First-principles data

When monoclinic CsVAs2Se7 [C2] is calculated with OFR2, the D(E) averaged from about 0.4 eV below to about 0.4 eV above EF is 0.273 states/eV per atom.
When orthorhombic Mg2In4AlZnSn4 [I222] is calculated with PET-MAD-S 1.6 (machine-learned potential), the atomic volume is 24.6 Å³/atom.
When monoclinic Al7P6Sb [Cm] (at 0.5 GPa) is calculated with PBEsol (remark: doubtful), the electron effective mass is 0.32 m0.
We ran PBEsol+DMFT on tetragonal intermetallic CrCoCuCd [P4/nmm] (same cell size and shape as CrCoCuIn) and found that its largest paramagnetic-state d-shell local moment at long times is 3.553 Bohr magnetons and its largest unscreened (instantaneous) d-shell local moment is 3.793 Bohr magnetons.
When cubic vanadium gallium carbide V3GaC [Pm-3m] (same cell size and shape as Ti3GaC) is calculated with TPSS, the net magnetic moment μ is 0.51 μB per atom.
We ran rev-vdW-DF2 on rhombohedral Bi2SeTe2 [R3m] (remark: doubtful: the gap is so narrow that the bands may be inverted) and found that its directionally averaged hole effective mass (harmonic mean) is 0.114 m0.
We ran rev-vdW-DF2 on NbSn2S2Se4 [P3m1] (-2.4% biaxial strain in the (0001) plane) and found that its D(E) averaged from about 0.2 eV below to about 0.2 eV above EF is 0.538 states/eV per atom, its ΔE vs. the undeformed cell is 13.01 meV per atom and its mean in-plane stress σ∥ (positive = tensile) is -3.468 GPa.
We ran r2SCAN+D3(BJ) on trigonal W3ZrS7Te [P3m1] and found that its density ρ is 6.960 g/cm3, its mean NN distance is 2.474 angstrom, its lattice parameter a is 3.302 angstrom, its c-axis lattice parameter is 25.14 angstrom and its Zr-site bond length averaged over the 6 nearest neighbours is 2.512 angstrom.
When Re5Ga [Cmmm] is calculated with PBEsol, the ΘD (elastic) is 280.4 K.
When monoclinic C5H12N2S [P21/c] (at 0.5 GPa) is calculated with HSE06+D3(BJ) (remark: doubtful: the cell isn't fully relaxed), the atomic volume is 8.5 Å³/atom. Experimentally, C5H12N2S (P21/c) at ambient pressure has a volume of 9.82 Å³/atom (293 K, diffraction).
When tetragonal intermetallic URhSn5 [P4/mmm] is calculated with HSEsol, the theoretical bandgap energy is 0.00 eV.
We ran PBEsol+D3(BJ) on tetragonal intermetallic SrAu3Pb [P4/nmm] (remark: doubtful: it includes the strain energy of another functional's geometry) and found that its ΔEf is -0.25 eV/atom.